rock-salt BaTe(1 1 0), 14.7 Å film by PBE -> VBM depth below vacuum 3.70 eV [expt.: BaTe (cubic, Fm-3m): ionisation energy 4.8 eV (298 K, photoelectric threshold)]
W2MoS6 (Cm), sheet, 3 layers by HSE06@PBE (remark: doubtful) -> VBM depth below vacuum 5.49 eV
Al1 Ga1 O3(11-20) (R3m, No. 160), 10.8 Å film by TPSS -> VBM depth below vacuum 6.78 eV
Ga1 In1 S1 Se1, atomically thin sheet by HSE06@PBE (remark: doubtful) -> VBM depth below vacuum 6.28 eV
Al1 In1 N1 Sb1(11-20) (P3m1, No. 156), 7.7 Å film by r2SCAN -> VBM depth below vacuum 4.81 eV
rock-salt KI(0 0 1), 14.4 Å film by PBE -> VBM depth below vacuum 5.73 eV [expt.: KI (Fm-3m): ionisation energy 7.3 eV (photoemission threshold)]
Rh2O3(II)-type In2O3(0 1 0), 5.5 Å film by BLYP -> VBM depth below vacuum 5.95 eV [expt.: In2O3 (Ia-3): ionisation energy 8.15 eV]
ordered GaSe0.5S0.5 (R3m, No. 160), atomically thin sheet, 2 layers by r2SCAN+D3(BJ) (remark: doubtful) -> VBM depth below vacuum 6.18 eV
cubic Cs3AlF6(1 1 0), 6.5 Å film by PBE0@PBE -> VBM depth below vacuum 8.36 eV
antifluorite Li2S (Fm-3m), (110) surface, 10.1 Å film by r2SCAN -> VBM depth below vacuum 5.67 eV
rhombohedral Bi(0001) (R-3m, No. 166), 3.9 Å film by PBEsol+SOC -> VBM depth below vacuum 4.07 eV
Cd1 I2, atomically thin sheet, under +1% of biaxial strain in its plane by PBEsol -> VBM depth below vacuum 6.36 eV
Al2 As1 In3 Sb4(11-20) (R3m, No. 160), 8.9 Å film by PBEsol -> VBM depth below vacuum 4.80 eV
orthorhombic Cd2SnO4(0 1 0), 14.9 Å film by PBE+D3(BJ) -> VBM depth below vacuum 5.86 eV
Janus PtSSe, atomically thin sheet, 2 layers by LDA (remark: doubtful) -> VBM depth below vacuum 5.86 eV
Al1 As1 In2 Sb2(11-20) (P3m1, No. 156), 8.9 Å film by r2SCAN+rVV10 -> VBM depth below vacuum 5.06 eV
Mg2 Sb2 Yb1(0001) (P-3m1, No. 164), 14.8 Å film by PBEsol (remark: 4f levels left out) -> VBM depth below vacuum 3.83 eV
thenardite-type Ag2SO4(0 1 0), 14.2 Å film by LDA -> VBM depth below vacuum 6.29 eV
zinc-blende GaBi(1 1 0), 4.5 Å film by r2SCAN+rVV10 -> VBM depth below vacuum 4.55 eV
Li1 Sb1 Se2(0 1 0) (P21/m, No. 11), 11.5 Å film by HSE06@PBE -> VBM depth below vacuum 5.21 eV
ordered Sn0.5Ge0.5O2(0 1 0) (P21/c, No. 14), 7.0 Å film by PBEsol -> VBM depth below vacuum 8.11 eV
O4 Si1 Th1(1 1 0) (I41/amd, No. 141), 5.0 Å film by PBEsol -> VBM depth below vacuum 6.87 eV
ordered Mg0.5Zn0.5Se, slab cut parallel to the (11-20) plane, about 8 Å thick ({110} on the underlying cubic axes) by PBE+D3 -> VBM depth below vacuum 6.00 eV
bronze-phase TiO2(0 0 1), 6.3 Å film by r2SCAN -> VBM depth below vacuum 7.19 eV [expt.: TiO2 (P42/mnm): ionisation energy 7.36 eV (single crystal, (001) face, photoelectron spectroscopy)]
ordered Mg0.8Zn0.2O(1 0 0) (C2/m, No. 12), 17.2 Å film by PBEsol -> VBM depth below vacuum 4.32 eV
Ga1 In1 P1 Sb1(11-20) (P3m1, No. 156), 8.4 Å film by LDA -> VBM depth below vacuum 5.13 eV
Cd1 Pb1 S1 Se1(11-20) (P3m1, No. 156), 4.1 Å film by r2SCAN -> VBM depth below vacuum 5.41 eV
Mg1 S2 Se1 Zn2(11-20) (P3m1, No. 156), 4.0 Å film by PBE -> VBM depth below vacuum 6.13 eV
α-quartz SiO2(10-10), 15.9 Å film by PBEsol -> VBM depth below vacuum 7.49 eV [expt.: SiO2 (amorphous): ionisation energy 9.4 eV]
PbCl2, sheet by PBEsol -> VBM depth below vacuum 7.43 eV
trigonal Te (P3121), (10-11) surface, 9.5 Å film by rSCAN -> VBM depth below vacuum 4.69 eV [expt.: Te (P3121): ionisation energy 4.9 eV (sum of gap and electron affinity)]
ordered Zr0.5Ti0.5O2(1 0 0) (Pmn21, No. 31), 3.9 Å film by r2SCAN -> VBM depth below vacuum 7.92 eV